compound & symmetry & case & expt. & method & remark & calculated band-gap energy [eV] \\
\hline
RuCo$_{2}$TiSi$_{8}$ & Pmmm, #47 & - & - & DFT-r2SCAN & - & 0.00 \\
CoNiCu2 & P3m1 & -2.4% biaxial strain in the (0001) plane & - & DFT (LDA) & - & 0.00 \\
KAuS$_{5}$ & Ibam, #72 & - & - & DFT-PBE & - & 1.79 \\
diamond (C) & - & - & band gap = 5.47 eV (diamond, 300 K) & GW (G0W0@PBE) & - & 5.53 \\
wurtzite ZnS & P6$_{3}$mc, #186 & uniaxial strain ∥ [0001]: +1.5% & unstrained ZnS (2H, P63mc): band gap = 3.91 eV (2 K, gap at Gamma) & DFT-PBEsol & - & 2.06 \\
SnBr$_{4}$ & P2$_{1}$/c, #14 & shear strain of +2.25% between the [010] and [001] directions & - & HSE06@PBE & - & 3.68 \\
FeSe & Fm-3m, #225 & - & - & DFT (LDA) & not the ground state & 0.00 \\
WNi3GeSi3 & Pm & - & - & DFT (LDA) & - & 0.00 \\
akimotoite (MgSiO$_{3}$) & R-3, #148 & - & MgSiO3 (enstatite, Pbca): band gap = 8.8 eV (300 K, normal-incidence specular reflectance) & PBE+D3 & - & 6.28 \\
cubic LaAlO$_{3}$ & - & -1% equibiaxial strain in (111) & unstrained LaAlO3 (R-3c): band gap = 5.6 eV (single crystal, optical measurement) & PW91 & - & 3.58 \\
HfNb$_{2}$WN$_{2}$ & P4mm, #99 & - & - & DFT-PBEsol & - & 0.00 \\
Cu2CdSnO4 & C2/m & - & - & HSE03 & - & 1.27 \\
HfZrO4 & P-4m2 & -2% uniaxial strain along [100] & - & vdW-DF2 & - & 4.18 \\
AlBAs2 & R3m & - & - & PW91 & - & 0.45 \\
Co$_{3}$ZnSi$_{5}$ & P3m1, #156 & - & - & RPBE & - & 0.00 \\
Ti$_{2}$MnFe & P4/mmm, #123 & +0.75% equibiaxial strain in (001) & - & LDA (VWN) & - & 0.00 \\